We ran r²SCAN on EuFe₂Si₂ (space group No. 139) and found that its magnetic moment is 2.25 μB per atom.
When Li2HgCl4 (space group I-4) is calculated with HSE06, the theoretical band gap is 4.34 eV.
When Na4O(N3)2 (space group Cmce) is calculated with HSE06, the theoretical band gap is 3.92 eV.
When K₂Au₃Tl (space group No. 51) is calculated with PBE, the formation energy is -0.29 eV per atom.
When Fe(OH)2 (space group P-3m1) is calculated with r²SCAN+rVV10, the density is 3.69 g/cm³, the energy above competing phases is 84 meV/atom and the cohesive energy is 4.20 eV/atom. Experimentally, Fe(OH)2 (P-3m1) has a density of 3.4 g/cm³ (given as specific gravity) and a cohesive energy of 1918.9 kJ/mol (298 K).
When Tl₄CuInTe₄ (space group No. 23) is calculated with HSE06, the theoretical band gap is 0.65 eV.
When indium monobromide (InBr) (space group No. 63) is calculated with HSE06, the theoretical band gap is 1.48 eV. As measured, it has a band gap of 2.13 eV (single crystal, 2 K, wavelength-modulated absorption).
When LiFe2Ga (space group I4/mmm) is calculated with r²SCAN, the density is 6.35 g/cm³, the cohesive energy is 3.45 eV/atom and the states at Fermi level is 0.407 per eV per atom.